1. CoNbO3 (space group R-3): DFT-LDA (remark: not the ground state) net magnetization 0.4 μ_B/atom
2. Sn2MnSe3S3 (space group Cm), +1.5% biaxial strain in the (001) plane, other dimensions held: HISS net magnetization 0.3 μ_B/atom
3. InFeGaF6 (space group C2), spins parallel: r2SCAN meta-GGA net magnetization 0.4 μ_B/atom
4. Fe5B2Si (space group I4/mcm), at 6 GPa: r2SCAN meta-GGA net magnetization 1.3 μ_B/atom [experimental value: Fe5B2Si (I4/mcm): net moment = 1.13 μB/atom (at 5 K, from the magnetisation in 5 T, on a polycrystal)]
5. CoPd2Zn (space group P4mm), +0.75% biaxial strain in the (001) plane: MVS net magnetization 0.5 μ_B/atom
6. CePt (space group Cmcm): AM05 net magnetization 0.2 μ_B/atom
7. IrTl2AsO8 (space group Cmmm): DFT-LDA (remark: doubtful: the smearing may have much effect on the result) net magnetization 0.1 μ_B/atom
8. ErZrCo2 (space group Fm-3m), -3% biaxial strain in the (110) plane: PBEsol+SOC net magnetization 0.8 μ_B/atom
9. Fe4CoGa5 (space group P4/mmm): rSCAN net magnetization 0.8 μ_B/atom
10. Pt2VS6 (space group C2/m): r²SCAN+rVV10 net magnetization 0.1 μ_B/atom
11. Ru3Si (space group Fm-3m): PBEsol+SOC net magnetization 0.4 μ_B/atom
12. MnGe2SSe2 (space group Imm2): SOGGA11 net magnetization 0.8 μ_B/atom
13. Mn3WO6 (space group R-3), -0.5% uniaxial strain along [11-20]: DFT (PBEsol) (remark: not the ground state) net magnetization 1.5 μ_B/atom
14. MnS6F2 (space group C2/m), -3.6% biaxial strain in the (010) plane, other dimensions held: HSE06 hybrid DFT net magnetization 0.6 μ_B/atom
15. CrRuGa (space group P3m1): rMGGAC (remark: doubtful) net magnetization 0.1 μ_B/atom
16. BaVMnP2 (space group I-4m2): rVV10 (remark: doubtful) net magnetization 0.3 μ_B/atom